Calculated properties

* Ba3ZrTi2O9 in Pmm2: SevenNet-l3i5 (machine-learned potential) volume per atom 14.2 Å^3/atom
* ordered Al0.5Ga0.5N in P3m1: PBE volume per atom 11.3 Å^3/atom
* ordered Hf0.5Zr0.5 in P-6m2, P = 3 GPa: PET-OMat-S (machine-learned potential) volume per atom 22.2 Å^3/atom
* Ag3In in P-3m1, +2.4% biaxial strain in the (0001) plane: LAK volume per atom 21.6 Å^3/atom; vs measured: unstrained Ag3In (Pm-3m): volume 17.79 Å³/atom (diffraction)
* TiSiO4 (titanium orthosilicate) in P2, -1% biaxial strain parallel to (001): rigid-ion Morse (force field) volume per atom 15.3 Å^3/atom
* BaAl2ZrO6 in R32: SevenNet-l3i5 (machine-learned potential) volume per atom 11.1 Å^3/atom
* SiC2 (silicon dicarbide) in P-3m1, +0.5% biaxial strain parallel to (0001): Tersoff (force field) volume per atom 9.5 Å^3/atom
* olivine dimagnesium silicate: PBEsol volume per atom 10.4 Å^3/atom; vs measured: volume 10.37 Å³/atom (diffraction)